Calculated properties

cubic CaZrPb2O6 [F-43m]
functional: SCAN
remark: doubtful
hole mass (harmonic mean over directions): 1.529 m_e

La2GaTe [Cmcm]
functional: r2SCAN
density of states within about 0.2 eV of the Fermi level: 0.663 states/eV per atom
shear modulus (Hill average): 30.16 GPa
Young's modulus (Hill average): 76.47 GPa
Poisson's ratio (Hill average): 0.268
longitudinal speed of sound in a polycrystal: 3.903 km/s
transverse speed of sound in a polycrystal: 2.198 km/s

orthorhombic ordered Ge0.4Si0.6 [Imma]
functional: r2SCAN
lattice constant a: 3.908 Å
lattice constant b: 3.910 Å
lattice constant c: 27.56 Å
density: 3.620 g/cm³
mean distance to the nearest neighbour: 2.377 Å
shortest distance from Si to its first shell of neighbours: 2.363 Å

trigonal SnPt2S2Se4 [P3m1], +0.75% uniaxial strain along [0001]
functional: r²SCAN+D3(BJ)
volume: 22 Å³ per atom

AlB2-type VB2, -2.4% biaxial strain in the (0001) plane, other dimensions held
functional: LDA
density of states within about 0.2 eV of the Fermi level: 0.376 states/eV per atom
mean Fermi velocity: 5.266 10⁵ m/s
energy relative to the unstrained cell: 24.44 meV/atom
mean in-plane stress, positive in tension: -23.14 GPa

monoclinic TaNi3
functional: PBEsol
density of states within about 0.4 eV of the Fermi level: 0.511 states/eV per atom

Fe6In2SnSb [P-6m2]
functional: SevenNet-0 (machine-learned potential)
lowest optical phonon at the zone centre (negative if imaginary): -30.48 cm⁻¹

tetragonal Au2LiSb [P4/mmm]
functional: PET-MAD-S 1.6 (machine-learned potential)
bulk modulus: 83 GPa

tetragonal Be8CoIrAl2 [P-4m2], at 3 GPa
functional: HSE06
calculated band gap: 0.7 eV

hexagonal GeSe [P6_3/mmc], at 1 GPa
functional: MS2
density of states within about 0.2 eV of the Fermi level: 0.145 states/eV per atom

rhombohedral InSCl [R3m]
functional: HSE06+BSE
refractive index at 589 nm with excitons: 2.352

tetragonal Cu4Ag [I4/m]
functional: SevenNet-l3i5 (machine-learned potential)
formation energy: 0.1 eV per atom

Zr2N2BrI [Pmm2]
functional: PET-OMAD-S+D3(BJ) (machine-learned potential)
lowest optical phonon at the zone centre (negative if imaginary): 45.54 cm⁻¹

W5AlN6 [P3m1]
functional: PBEsol
lowest optical phonon at the zone centre (negative if imaginary): 38.12 cm⁻¹

tetragonal Cu2CrSe4 [P-42m]
functional: r²SCAN+rVV10
volume: 22 Å³ per atom

monoclinic ordered Cu2ZnSi0.5Ge0.5S4 [C2], +3% uniaxial strain along [010]
functional: PBEsol
volume: 18 Å³ per atom

Zr2Ti2Fe2As3 [Imm2]
functional: r²SCAN+rVV10
remark: doubtful: it includes the strain energy of another functional's geometry
formation energy: -0.8 eV per atom

Ge6SSeTe4 [P-3m1]
functional: revTPSS
formation energy: -0.1 eV per atom

Co4CuAl5 [R-3m]
functional: EAM (force field)
volume: 13 Å³ per atom

monoclinic FeCo3B4 [Pm], -2.25% uniaxial strain along [010], other dimensions held
functional: OFR2
net magnetic moment: 0.1 μB per atom

CoFe3Ni4 [P4/mmm]
functional: PBEsol
density of states within about 0.2 eV of the Fermi level: 0.758 states/eV per atom
spin polarisation near the Fermi level: -45.23 %
largest spin moment on one atom: 2.510 μB

Ni2PtCu4Al3 [P3m1], at 4 GPa
functional: PBEsol
density of states within about 0.2 eV of the Fermi level: 0.396 states/eV per atom

tetragonal TaGe2 [I4/mmm]
functional: OFR2
volume: 16 Å³ per atom
experiment: TaGe2 (P6222): volume = 15.79 Å³/atom (diffraction)

monoclinic CsHTe [P2_1/m]
functional: SCAN
calculated band gap: 2.9 eV

SrCaAs4 [C2/m]
functional: PBEsol
formation energy: -0.6 eV per atom

monoclinic LaLu2Ni4Zn2 [C2/m]
functional: MS1
calculated band gap: 0.0 eV

orthorhombic PdSn [Pnma], +1.6% uniaxial strain along [010], other dimensions held
functional: WC
calculated band gap: 0.0 eV
experiment: unstrained PdSn (B31, Pnma): band gap = 0 eV (a metal, no gap)

Co3NiCu2 [Amm2]
functional: MACE-MPA-0 (machine-learned potential)
shear modulus (Hill average): 85.82 GPa
Young's modulus (Hill average): 221.0 GPa
Poisson's ratio (Hill average): 0.287
longitudinal speed of sound in a polycrystal: 5.685 km/s
transverse speed of sound in a polycrystal: 3.105 km/s
elastic Debye temperature: 459.8 K

tetragonal BaLaFeTaO6 [I-4]
functional: MACE-MPA-0 (machine-learned potential)
remark: without LO-TO splitting
highest zone-center phonon frequency: 727 cm⁻¹

Mg2V2O7 [P-1], +1% uniaxial strain along [010]
functional: HISS
calculated smallest direct gap: 5.409 eV
hole mass (harmonic mean over directions): 3.147 m_e
energy relative to the unstrained cell: 0.409 meV/atom
uniaxial stress, positive in tension: 1.098 GPa

Pt3Al [I4/mcm]
functional: PBEsol
volume: 15 Å³ per atom

rhombohedral Pb2BiNbO6 [R3]
functional: optB88-vdW
hole mass (harmonic mean over directions): 0.665 m_e